DFT results

Task: estimate the r²SCAN+rVV10 result for GdSb$_2$ (gadolinium antimonide) (Cmce).
Answer: largest atomic magnetic moment 7.10 μ_B, saturation magnetization 0.00 T, magnitude of the spin polarization at the Fermi level 0.00 % and E(lowest non-FM order) − E(FM) -14 meV per magnetic atom

Q: What does r²SCAN give for the Fe-Co compound FeCo$_7$ (Fm-3m)?
A: The largest atomic magnetic moment is 2.93 μ_B, the saturation magnetization is 2.06 T, the magnitude of the spin polarization at the Fermi level is 59 % and the E(lowest non-FM order) − E(FM) is 162 meV per magnetic atom.

Task: estimate the r²SCAN result for K$_2$Mn$_2$C$_{12}$O$_{12}$·2H$_2$O (P2$_1$/c).
Answer: largest atomic magnetic moment 4.16 μ_B, saturation magnetization 0.00 T and E(lowest non-FM order) − E(FM) -4 meV per magnetic atom

Task: estimate the r²SCAN result for ZrGa26As27 (F-43m) (remark: the magnetic order is undecided).
Answer: largest atomic magnetic moment 0.41 μ_B, saturation magnetization 0.01 T, magnitude of the spin polarization at the Fermi level 95 % and E(lowest non-FM order) − E(FM) 0.0 meV per magnetic atom

Task: estimate the r²SCAN+rVV10 result for Y$_2$CoC (yttrium cobalt carbide) (Immm).
Answer: largest atomic magnetic moment 1.10 μ_B, saturation magnetization 0.00 T, magnitude of the spin polarization at the Fermi level 0.00 % and E(lowest non-FM order) − E(FM) -45 meV per magnetic atom

Q: What does r²SCAN give for Bi$_3$HfGe$_6$O$_{18}$ (P1) (remark: the magnetic order is undecided)?
A: The largest atomic magnetic moment is 0.13 μ_B and the saturation magnetization is 0.03 T.

Q: What does r²SCAN give for the Gd-Pd-Al compound Gd$_2$PdAl$_3$ (P2$_1$/m) (remark: the magnetic order is undecided)?
A: The largest atomic magnetic moment is 7.28 μ_B, the saturation magnetization is 0.00 T, the magnitude of the spin polarization at the Fermi level is 0.00 % and the E(lowest non-FM order) − E(FM) is -2 meV per magnetic atom.

Q: What does r²SCAN+U+rVV10 give for MnGe$_2$I$_6$ (P-31m)?
A: The largest atomic magnetic moment is 4.62 μ_B, the saturation magnetization is 0.00 T and the E(lowest non-FM order) − E(FM) is -1 meV per magnetic atom.

Q: What does r²SCAN+U give for YCoW$_2$O$_8$ (yttrium cobalt tungsten oxide) (P-1) (remark: the magnetic order is undecided)?
A: The largest atomic magnetic moment is 2.58 μ_B, the saturation magnetization is 0.17 T and the E(lowest non-FM order) − E(FM) is -21 meV per magnetic atom.

Q: What does r²SCAN give for the Mn-Fe-Al compound Mn$_4$Fe$_3$Al (Immm)?
A: The largest atomic magnetic moment is 3.41 μ_B, the saturation magnetization is 0.00 T and the magnitude of the spin polarization at the Fermi level is 0.00 %.

Q: What does r²SCAN give for Tl3Cu2Br6 (I4/mmm)?
A: The largest atomic magnetic moment is 0.09 μ_B, the saturation magnetization is 0.01 T and the magnitude of the spin polarization at the Fermi level is 9 %.

Task: estimate the r²SCAN result for Ni$_5$(PO$_4$)$_4$ (P-1).
Answer: largest atomic magnetic moment 1.69 μ_B, saturation magnetization 0.00 T and E(lowest non-FM order) − E(FM) -12 meV per magnetic atom

Task: estimate the r²SCAN+rVV10 result for CoAs2O6 (P-31m).
Answer: largest atomic magnetic moment 2.62 μ_B, saturation magnetization 0.00 T and E(lowest non-FM order) − E(FM) -13 meV per magnetic atom
In experiments on it, the ordered moment is 2.66 μB (for Co, low-temperature neutron powder diffraction).

Task: estimate the r²SCAN result for Ti2FeSi2 (C2/m).
Answer: largest atomic magnetic moment 1.09 μ_B, saturation magnetization 0.00 T, magnitude of the spin polarization at the Fermi level 0.00 % and E(lowest non-FM order) − E(FM) -22 meV per magnetic atom

Task: estimate the r²SCAN+U result for Nb3VO8 (Cmmm).
Answer: largest atomic magnetic moment 1.94 μ_B, saturation magnetization 0.00 T and E(lowest non-FM order) − E(FM) -32 meV per magnetic atom

Q: What does r²SCAN+U give for Na$_2$MnCr$_2$O$_6$ (sodium manganese chromium oxide) (C2/m) (remark: the magnetic order is undecided)?
A: The largest atomic magnetic moment is 2.68 μ_B, the saturation magnetization is 0.29 T and the E(lowest non-FM order) − E(FM) is -15 meV per magnetic atom.

Q: What does r²SCAN give for Ti2ZnAl (P4/mmm) (remark: the magnetic order is undecided)?
A: The largest atomic magnetic moment is 0.79 μ_B, the saturation magnetization is 0.36 T, the magnitude of the spin polarization at the Fermi level is 29 % and the E(lowest non-FM order) − E(FM) is 1 meV per magnetic atom.

Q: What does r²SCAN give for tetragonal spinel CoMn$_2$O$_4$?
A: The largest atomic magnetic moment is 3.28 μ_B, the saturation magnetization is 0.78 T and the E(lowest non-FM order) − E(FM) is -111 meV per magnetic atom.
Measurements on CoMn2O4 (spinel) find a saturation moment per atom of 0.014 μB (4 K).

Q: What does r²SCAN+rVV10 give for Ni$_{11}$Ge$_2$Se$_4$ (P4mm) (remark: the magnetic order is undecided)?
A: The largest atomic magnetic moment is 0.29 μ_B, the saturation magnetization is 0.00 T, the magnitude of the spin polarization at the Fermi level is 12 % and the E(lowest non-FM order) − E(FM) is -2 meV per magnetic atom.

Task: estimate the r²SCAN result for Sr$_4$MgFe$_3$O$_{12}$ (strontium magnesium iron oxide) (Im-3m).
Answer: largest atomic magnetic moment 2.64 μ_B, saturation magnetization 0.53 T, magnitude of the spin polarization at the Fermi level 31 % and E(lowest non-FM order) − E(FM) 40 meV per magnetic atom

Q: What does r²SCAN+U give for LiFeSi$_4$O$_{10}$ (P2/c) (remark: the magnetic order is undecided)?
A: The largest atomic magnetic moment is 3.83 μ_B, the saturation magnetization is 0.26 T and the E(lowest non-FM order) − E(FM) is -1 meV per magnetic atom.

Task: estimate the r²SCAN result for Ta$_5$VC$_6$ (tantalum vanadium carbide) (C2/m).
Answer: largest atomic magnetic moment 1.09 μ_B, saturation magnetization 0.00 T, magnitude of the spin polarization at the Fermi level 0.00 % and E(lowest non-FM order) − E(FM) -21 meV per magnetic atom

Task: estimate the r²SCAN result for Y$_2$Si (yttrium silicide) (Pnma).
Answer: largest atomic magnetic moment 0.39 μ_B, saturation magnetization 0.28 T, magnitude of the spin polarization at the Fermi level 6 % and E(lowest non-FM order) − E(FM) 35 meV per magnetic atom

Task: estimate the r²SCANh result for Hg$_8$Cd$_3$RuTe$_{12}$ (mercury cadmium ruthenium telluride) (P1).
Answer: largest atomic magnetic moment 1.10 μ_B and saturation magnetization 0.02 T